## AgCuSn(001) surface [I4/mmm, #139], t_film = 19.2 Å
GGA-PBEsol results
work function: 4.4 eV

## InGaS3 [Cc, #9]
LDA results
calculated energy gap: 1.1 eV
experiment: InGaS3 (P61): band gap 2.73 eV (imaging spectroscopic ellipsometry)

## NiAs-type PtSn [P63/mmc], (11-20) surface, 8.2 Å film
GGA-PBEsol results
work function: 4.6 eV

## Al2O3 [Pbcn], (100) surface, 10.6 Å film
HSE results
E_vac − E_VBM: 7.2 eV

## Na2AuSn [F-43m, #216], neutral point defect O_i, supercell size: 32 atoms, reference: pure elements
GGA-PBEsol results
formation energy E_f: -1.7 eV

## Al3GaAs4 [P-43m]
GGA-PBEsol results
a: 5.677 angstrom

## TiMo2NbS8 [P3m1, #156], point defect Fe_Mo (site 2 of 2), sublattice concentration 1/6
LDA results
near-Fermi-level density of states (DOS, window half-width ≈ 0.4 eV): 0.433 states/eV per atom
spin polarisation of the electronic states near the Fermi level: 13.18 %
net spin magnetisation per cell: 1.472 μB
maximum local spin moment: 1.051 μB

## fluorite CdF2(110) surface [Fm-3m, #225], t_film = 3.9 Å
HSE06@PBE results
E_vac − E_VBM: 9.6 eV
experiment: CdF2 (Fm-3m): ionisation energy 11.7 eV (photoemission threshold, Ar-sputtered and annealed surface, UPS)

## Ga3NAs2(11-20) surface [P3m1, #156], t_film = 3.7 Å
LDA results
E_vac − E_CBM: 3.7 eV

## Fe2Mn [P-3m1, #164]
GGA-PBEsol results
remark: not the ground state; doubtful
magnetic moment per atom: 0.4 μB/atom

## alpha-Co(0001) surface, t_film = 12.1 Å
GGA-PBE results
specific surface energy: 2.1 J m-2
experiment: Co (β (HCP), P63/mmc): mean surface energy 2.1 J/m²

## Sr, slab model of the (10-10) surface, ≈11 Å thick, Sr → Ba substitution at the outermost Sr sites
HSE results
work function: 2.3 eV

## WMoO6 [Amm2, #38]
r²SCAN results
calculated energy gap: 0.4 eV

## WC-type NbN, neutral point defect O_i, cell size N_atoms = 36
GGA-PBE results
near-Fermi-level density of states (DOS, window half-width ≈ 0.4 eV): 0.106 states/eV per atom

## W2SSe3 [P3m1], Fe substituting for W (next to 6 Se), 12.5% Fe
WC results
calculated energy of the lowest unoccupied state relative to the highest occupied state: 0.000 eV

## TiSiN2O [Cc, #9]
HSE results
calculated energy gap: 3.8 eV

## Cd2SSe(10-10) surface [P63mc, #186], t_film = 7.3 Å
PET-OMAD-S (machine-learned potential) results
specific surface energy: 0.4 J m-2

## KNa2N9 [C2/m, #12]
PET-OMat-S (machine-learned potential) results
Voigt–Reuss–Hill shear modulus: 8.43 GPa
isotropic Young's modulus in the Voigt–Reuss–Hill (VRH) scheme: 22.37 GPa
maximum zone-centre vibrational frequency of the computational cell: 2206 cm-1
formation energy referenced to the C2/m phases of NaN3 and KN3: 3.273 meV/atom
Poisson's ratio (Voigt–Reuss–Hill average): 0.327
polycrystalline longitudinal elastic wave velocity v_l: 4.363 km s⁻¹

## rhombohedral WS2, two-dimensional structure, 2-layer
LDA results
remark: doubtful
E_vac − E_CBM: 4.1 eV

## ZrTiSe3Te [Pm, #6], neutral point defect Zr_Ti, supercell size: 24 atoms, reference: pure elements
PBE+D3(BJ) results
formation energy E_f: -0.6 eV

## Pt2GeSi [Pmn21]
GGA-PBE results
a: 3.661 angstrom
b lattice parameter: 5.797 angstrom
c: 6.053 angstrom
mass density: 12.69 g/cm³
mean NN distance: 2.478 angstrom
closest atom–atom distance: 2.436 angstrom

## LuAl3 [P63/mmc]
LDA results
remark: doubtful: it includes the strain energy of another functional's geometry
E_form: -0.4 eV/atom

## galena (PbS) [Fm-3m, #225], (001) face, t_film = 6.0 Å
r²SCAN results
mean NN distance: 2.657 angstrom
slab thickness between the outermost nuclei: 2.854 angstrom
closest atom–atom distance: 2.657 angstrom

## MnP-type PdSi(010) surface, t_film = 6.9 Å
GGA-PBE results
work function: 4.6 eV